Simulation summary

Compound	Symmetry	System	Theory	Remark	Result	experimental value
Sr2Mg12Mn4Rh9Pd8	R3m	-	r2SCAN+rVV10	-	largest local moment 3.91 μ_B; μ0M 0.00 T; Fermi-level spin polarization magnitude 10 %; min(E_non-FM) − EFM -92 meV per magnetic atom	-
Au₃CuTh₂	P6/mmm	-	PBEsol	-	computed bandgap 0.0 eV	-
Zr₇C₆O₂	P3̄m1	-	r2SCAN	-	E_f -1.5 eV atom⁻¹	-
Ta₇OsGd₈O₃₂	C2	-	r2SCAN	the magnetic order is undecided	largest local moment 6.87 μ_B; μ0M 0.06 T; min(E_non-FM) − EFM -2 meV per magnetic atom	-
MnAg₂Na₄Cl₈	I4/mmm	gap: HSE06, wavelength: 589, thickness: 500	an independent-particle absorption spectrum (r2SCAN+rVV10, shifted to HSE06's gap)	-	computed absorption onset relative to the band gap 1.35 eV; refractive index n (λ = 589 nm) 1.79; birefringence at a wavelength of 589 nm 0.005	-
PdK₂Si₅S₁₂	P4/mbm	-	r2SCAN	-	net spin moment 0.0 μB/atom	-
Co₃Sc₂Ge	P6₃/mmc	-	r2SCAN	-	ρ_calc 6.52 g/cm3; cohesive energy (E_coh) 4.80 eV atom⁻¹; density of states at the Fermi level 0.507 per eV per atom	-
TiNF	Pmmn	-	rev-vdW-DF2	-	mean atomic volume 12 A^3/atom	-
Ga₂La₄O (103)	I4/mmm	-	r2SCAN	-	E_surf 0.8 J m-2	-
AgThPO	P4/nmm	-	r2SCAN	-	net spin moment 0.0 μB/atom	-
RhCaGe₃	Pm3̄n	-	r2SCAN	-	net spin moment 0.0 μB/atom	-
Si₂O₃Cl₂	R3̄	start: r²SCAN	GW (G₀W₀@r2SCAN)	-	computed bandgap 9.5 eV	-
Al₂Sr₃N₄	Pnna	-	DD-RSH-CAM with spin-orbit coupling	-	computed energy by which the lowest direct gap exceeds the band gap with the DD-RSH-CAM functional 0.07 eV	-
HfGeO4	I-4	-	r2SCAN	-	mean atomic volume 10 A^3/atom	HfGeO4 (I41/a): volume = 10.34 Å³/atom (diffraction)
Gd2MoO6	I41/acd	-	r2SCAN	-	largest local moment 6.85 μ_B; μ0M 0.00 T; min(E_non-FM) − EFM -4 meV per magnetic atom	-
Au₁₀Ag₂Cu₂₁Pd₃	C2/m	-	r2SCAN	-	ρ_calc 12.82 g/cm3; energy relative to competing phases 30 meV/atom; cohesive energy (E_coh) 3.77 eV atom⁻¹; density of states at the Fermi level 0.26 per eV per atom	-